AlLu (Pm-3m), -1.6% uniaxial strain along [001]
functional: r2SCAN
remark: doubtful
mean transverse strain: 0.657 %

InCuSiTe3Se (P1)
functional: LDA
hole mass (harmonic mean over directions): 0.203 m_e

Au2Y3Ge (P4/mmm)
functional: PBEsol
remark: without LO-TO splitting
highest zone-center phonon frequency: 173 cm-1

InSb (indium(III) antimonide) (I41/amd)
functional: vdW-DF-cx
volume: 28 Å³/atom
expt.: InSb (F-43m): volume = 34.12 Å³/atom (diffraction)

HfSe2 (hafnium(IV) selenide) (R-3m)
functional: HSE06+D3(BJ)
computed band gap: 1.0 eV
expt.: HfSe2 (P-3m1): band gap = 1.0 eV (295 K, scanning tunnelling spectroscopy)

Ge3S2Se4 (P3m1)
functional: TPSS
remark: doubtful: it includes the strain energy of another functional's geometry
formation energy: -0.2 eV/atom

AuCsSe (Cmcm)
functional: LAK
volume: 38 Å³/atom
expt.: volume = 35.34 Å³/atom (diffraction)

MnAl (Pm-3m), -1.6% biaxial strain in the (110) plane
functional: HSE06
computed band gap: 0.0 eV